First-principles data

* Zn2SSe [P3m1], +3% uniaxial strain along [11-20]: PBEsol hole effective mass (harmonic mean over directions) 0.357 m_e, E<sub>strain</sub> 4.562 meV per atom, uniaxial stress (tension positive) 2.427 GPa
* VSe [R-3m]: PBE mean atomic volume 18.3 Å^3/atom; vs lab value: VSe (P63/mmc): volume = 16.59 Å³/atom (diffraction)
* CdI2-type TiTe<sub>2</sub>, at p = 1 GPa: LDA calculated bandgap energy 0.00 eV; vs lab value: TiTe2 (P-3m1) at ambient pressure: band gap = 0 eV (metallic, no gap)
* Sc4InN5 [R-3m]: PBEsol calculated minimum direct energy gap 1.344 eV
* TiPtS<sub>4</sub> [P2/m]: HSEsol calculated bandgap energy 1.01 eV
* BiTaC<sub>2</sub> [P3m1]: LDA (remark: doubtful: it includes the strain energy of another functional's geometry) ΔH<sub>f</sub> 0.80 eV atom⁻¹
* MgCaCl<sub>4</sub>, isolated sheet: AM05 ionization energy 8.13 eV
* MnNiP [P-62m]: TPSS mean atomic volume 11.1 Å^3/atom
* Ta2Ru2Ni3Si8 [R3m]: PBEsol ΔH<sub>f</sub> -0.35 eV atom⁻¹
* AgHF<sub>2</sub> [R-3m]: PBEsol electron effective mass 0.55 m_e
* SnSi<sub>2</sub>O<sub>6</sub> [C2/c], +0.5% isotropic strain within the (100) plane: SevenNet-0 (machine-learned potential) mean atomic volume 12.7 Å^3/atom
* HgBr [I4/mmm], +1.6% uniaxial strain along [100]: optB88-vdW electron effective mass 0.34 m_e
* In2GaSb3 [P3m1]: PET-OMat-S+D3(BJ) (machine-learned potential) ΔH<sub>f</sub> -0.03 eV atom⁻¹
* Hg<sub>3</sub>S<sub>2</sub>Te [P3m1]: vdW-DF wavenumber of the lowest-lying optical phonon at the Brillouin zone centre (negative if imaginary) 10.33 cm-1
* Si<sub>4</sub>C<sub>3</sub>Ge [P-43m]: PW91 (remark: doubtful: it includes the strain energy of another functional's geometry) ΔH<sub>f</sub> 0.20 eV atom⁻¹
* In<sub>6</sub>AlAs<sub>4</sub>Sb<sub>3</sub> [Imm2], -0.5% isotropic strain within the (001) plane: LDA E<sub>strain</sub> 0.343 meV per atom, mean biaxial stress (tension positive) -0.366 GPa
* 2H-MoTe2 [P63/mmc], -2% uniaxial strain along [11-20]: r2SCAN+rVV10 (remark: without LO-TO splitting) top zone-centre optical mode 293 cm-1; vs lab value: unstrained MoTe2 (P63/mmc): highest zone-centre phonon = 290 cm⁻¹ (micro-Raman)
* CdZrO<sub>2</sub>Br<sub>2</sub> [P4mm], at the lattice parameters of PbZrO<sub>2</sub>Br<sub>2</sub>: GLLB-SC calculated bandgap energy 3.69 eV
* ordered Sc<sub>0.5</sub>Ga<sub>0.5</sub>N [P-4m2]: PBEsol density 4.625 g/cm³, average nearest-neighbor distance 2.005 Å, a 3.310 Å, unit-cell parameter c 4.676 Å, avg. NN distance at the Sc site (4 neighbors) 2.071 Å
* SnSi4C5 [I-4m2]: PBE isotropic shear modulus μ (Hill approximation) 154.0 GPa, Hill-averaged Young's modulus 364.3 GPa, elastic stiffness c11 433.7 GPa, elastic stiffness c12 24.08 GPa, elastic stiffness c13 118.9 GPa
* CuTlSe2 [I-42d], +1.5% biaxial strain in the (001) plane: PBE+U mean atomic volume 26.9 Å^3/atom; vs lab value: unstrained CuTlSe2 (I-42d): volume = 24.81 Å³/atom (diffraction)
* InBP2 [R3m]: PET-OMat-S (machine-learned potential) wavenumber of the lowest-lying optical phonon at the Brillouin zone centre (negative if imaginary) 102.6 cm-1
* β-Si3N4 [P63/m], +2% uniaxial strain along [0001]: LDA E<sub>strain</sub> 6.182 meV per atom, uniaxial stress (tension positive) 9.621 GPa
* InSbSeTe<sub>2</sub> [R3m]: PBE+D3(BJ) density 6.527 g/cm³, average nearest-neighbor distance 2.931 Å, a 4.184 Å, unit-cell parameter c 28.73 Å, avg. NN distance at the In site (6 neighbors) 2.913 Å